Na3BiO4 (space group P2/c) by hybrid DFT (HSE06) -> calculated E_g^dir 2.85 eV, calculated E_g^SOC 2.74 eV, ρ 5.45 g/cm3, E_compound − E_competing phases -62 meV/atom [lab value: band gap = 2.61 eV (monoclinic, powder)]